DFT results

compound	space group	case	method	remark	result	measured
NiAs-type NiTe	#194	-	DFT-LDA	-	lowest optical phonon at the zone centre (negative if imaginary) 107.0 cm⁻¹	-
half-Heusler ScPdSb	-	+2.25% biaxial strain in the (110) plane, other dimensions held	GGA-PBE	-	lowest optical phonon at the zone centre (negative if imaginary) 149.0 cm⁻¹	-
SnPtS3Se	#46	-	SevenNet-0 (machine-learned potential)	-	lowest optical phonon at the zone centre (negative if imaginary) 33.57 cm⁻¹	-
LiSi2	#164	-	MACE-MPA-0 (machine-learned potential)	-	lowest optical phonon at the zone centre (negative if imaginary) 168.6 cm⁻¹	-
TiS2	#137	at 8 GPa	GFN1-xTB (tight binding)	-	lowest optical phonon at the zone centre (negative if imaginary) 103.4 cm⁻¹	-
In2Ga2PBi3	#25	-	PET-MAD-S 1.6 (machine-learned potential)	-	lowest optical phonon at the zone centre (negative if imaginary) 35.38 cm⁻¹	-
hexagonal BaTiO3	-	-	rigid-ion Morse (force field)	-	lowest optical phonon at the zone centre (negative if imaginary) 69.02 cm⁻¹	-
trigonal Te	#152	+1.5% biaxial strain in the (10-10) plane, other dimensions held	PBEsol+D3	-	lowest optical phonon at the zone centre (negative if imaginary) 71.08 cm⁻¹	-
Si3CO8	#5	-	GGA-PBEsol	-	lowest optical phonon at the zone centre (negative if imaginary) 80.44 cm⁻¹; mean electronic relative permittivity 2.591	-
InGaAs2	R3m	on the lattice of InGaSb2	GGA-PBE	-	lowest optical phonon at the zone centre (negative if imaginary) 55.52 cm⁻¹	-
15R-SiC	R3m	-	GGA-PBEsol	-	lowest optical phonon at the zone centre (negative if imaginary) 161.4 cm⁻¹; mean electronic relative permittivity 7.185; long-wavelength refractive index (mean over directions) 2.680; birefringence (extraordinary less ordinary index) 0.051	electronic permittivity 6.52 (15R, in the basal plane, 300 K), refractive index 2.65 (15R, in the basal plane); SiC (15-layer polytype, R3m): size of the birefringence 0.0474 (doped, at 584 nm, interference fringes in a prism)
SnSi2Ge3	I-4m2	+0.75% biaxial strain in the (001) plane	PET-OMat-S (machine-learned potential)	-	lowest optical phonon at the zone centre (negative if imaginary) 62.40 cm⁻¹	-
RbOs2S6	#227	-	MACE-MPA-0 (machine-learned potential)	-	lowest optical phonon at the zone centre (negative if imaginary) -103.7 cm⁻¹	-
Cu2SnO4	I-42m	-	SevenNet-l3i5 (machine-learned potential)	doubtful: it relaxed to a cell whose proportions differ from the given one's by over 8%	lowest optical phonon at the zone centre (negative if imaginary) 68.39 cm⁻¹	-
ordered Mg0.5Zn0.5O	#115	+1% biaxial strain in the (001) plane, other dimensions held	rigid-ion Morse (force field)	-	lowest optical phonon at the zone centre (negative if imaginary) 202.2 cm⁻¹	-
413 MAX phase Ti4AlN3	-	+2% biaxial strain in the (0001) plane, other dimensions held	GGA-PBEsol	-	lowest optical phonon at the zone centre (negative if imaginary) 65.85 cm⁻¹	-